{"compound": "SrSnSSe", "space_group": "P4/mmm, tetragonal", "method": "vdW-DF", "cell volume per atom [Å³/atom]": 30.0}
{"compound": "AgAuCuSbSe4", "space_group": "P222, orthorhombic", "method": "PET-MAD-S 1.6 (machine-learned potential)", "cell volume per atom [Å³/atom]": 23.5}
{"compound": "Sb3Se2", "space_group": "R-3m, rhombohedral", "method": "LDA", "cell volume per atom [Å³/atom]": 26.4}
{"compound": "orthorhombic cobalt monophosphide", "method": "PET-OMAD-S (machine-learned potential)", "cell volume per atom [Å³/atom]": 11.0, "experiment": "volume = 11.66 Å³/atom (diffraction)"}
{"compound": "ZrRuN", "space_group": "P4/nmm, tetragonal", "method": "MACE-MPA-0 (machine-learned potential)", "cell volume per atom [Å³/atom]": 13.1}
{"compound": "ZnGa2S4", "space_group": "I-42m", "method": "LDA", "cell volume per atom [Å³/atom]": 19.7}
{"compound": "ZrCuGe2", "space_group": "P4/nmm, tetragonal", "method": "HSE06", "cell volume per atom [Å³/atom]": 16.5}
{"compound": "Sr2GaSi3", "space_group": "Pmm2, orthorhombic", "method": "HSE06", "cell volume per atom [Å³/atom]": 23.2}
{"compound": "BaSrFe2S6", "space_group": "Fm-3m, cubic", "method": "HSE06", "remark": "doubtful", "cell volume per atom [Å³/atom]": 21.3}
{"compound": "CuAu-ordered Ga0.5Al0.5As", "space_group": "P-4m2, tetragonal", "system": "-1.5% biaxial strain in the (100) plane", "method": "LDA", "cell volume per atom [Å³/atom]": 22.1}
{"compound": "Mo2IrNi", "space_group": "Pmmm, orthorhombic", "method": "r2SCAN", "cell volume per atom [Å³/atom]": 13.9}
{"compound": "ZrS2Br2", "space_group": "C2/m", "system": "+2% biaxial strain in the (001) plane", "method": "HSE06+D3", "cell volume per atom [Å³/atom]": 28.0}
{"compound": "HfTiIr2Au2Ga2", "space_group": "P-4m2", "method": "PBEsol", "cell volume per atom [Å³/atom]": 15.7}
{"compound": "InAl2As3", "space_group": "Pmn21, orthorhombic", "method": "PET-OMAD-S (machine-learned potential)", "cell volume per atom [Å³/atom]": 24.5}
{"compound": "1T-hafnium disulfide", "space_group": "P-3m1, trigonal", "system": "+1% biaxial strain in the (0001) plane", "method": "rev-vdW-DF2", "cell volume per atom [Å³/atom]": 22.6}
{"compound": "molybdenum phosphide (MoP)", "space_group": "Fm-3m, cubic", "method": "PET-OMAD-S (machine-learned potential)", "cell volume per atom [Å³/atom]": 14.7, "experiment": "MoP (P-6m2): volume = 14.35 Å³/atom (diffraction)"}
{"compound": "TiPdAu", "space_group": "I4mm, tetragonal", "method": "r2SCAN", "cell volume per atom [Å³/atom]": 16.0}
{"compound": "ScRh2Si2", "space_group": "I4/mmm, tetragonal", "method": "SCAN", "cell volume per atom [Å³/atom]": 15.2}
{"compound": "Ta2Zr2GeSi", "space_group": "P4mm, tetragonal", "method": "PBEsol", "cell volume per atom [Å³/atom]": 17.5}
{"compound": "Sc2TaPt3", "space_group": "Immm", "method": "SevenNet-l3i5 (machine-learned potential)", "cell volume per atom [Å³/atom]": 18.6}
{"compound": "KYIn2Br6", "space_group": "R3, rhombohedral", "method": "HISS+SOC", "cell volume per atom [Å³/atom]": 38.8}
{"compound": "ZrTa2C", "space_group": "Cmmm, orthorhombic", "method": "PBEsol", "cell volume per atom [Å³/atom]": 15.9}
{"compound": "KAgC2", "space_group": "P4/mmm, tetragonal", "system": "-1.5% biaxial strain in the (110) plane", "method": "r2SCAN+D3(BJ)-ATM", "cell volume per atom [Å³/atom]": 22.8}
{"compound": "PtN2O2", "space_group": "R-3m, rhombohedral", "system": "at 3 GPa", "method": "r2SCAN+D3(BJ)", "cell volume per atom [Å³/atom]": 12.5}
{"compound": "silver aluminium selenide (AgAlSe2)", "space_group": "P-4m2, tetragonal", "system": "-1.2% biaxial strain in the (001) plane", "method": "PBEsol", "cell volume per atom [Å³/atom]": 23.8, "experiment": "unstrained AgAlSe2 (I-42d): volume = 23.83 Å³/atom (diffraction)"}
{"compound": "ordered In0.25Ga0.5Al0.25", "space_group": "Pmmm, orthorhombic", "method": "SevenNet-l3i5 (machine-learned potential)", "remark": "doubtful: it relaxed to a cell whose proportions differ from the given one's by over 8%", "cell volume per atom [Å³/atom]": 20.7}
{"compound": "Sr2NaO2Br", "space_group": "R-3m, rhombohedral", "method": "PBEsol", "cell volume per atom [Å³/atom]": 23.1}
{"compound": "La2PtCu", "space_group": "Amm2, orthorhombic", "system": "-3.6% biaxial strain in the (100) plane", "method": "mBEEF", "cell volume per atom [Å³/atom]": 24.0}
{"compound": "Ni3PdAg", "space_group": "C2/c", "method": "SevenNet-l3i5 (machine-learned potential)", "cell volume per atom [Å³/atom]": 13.3}
{"compound": "Mg2CoSn", "space_group": "P63/mmc, hexagonal", "system": "+1% uniaxial strain along [11-20]", "method": "SevenNet-0 (machine-learned potential)", "cell volume per atom [Å³/atom]": 18.2}
{"compound": "Ga2AlAs3", "space_group": "P-3m1", "method": "WC", "cell volume per atom [Å³/atom]": 18.7}
{"compound": "Nb2W", "space_group": "P-3m1", "method": "PET-MAD-S 1.6 (machine-learned potential)", "cell volume per atom [Å³/atom]": 17.3}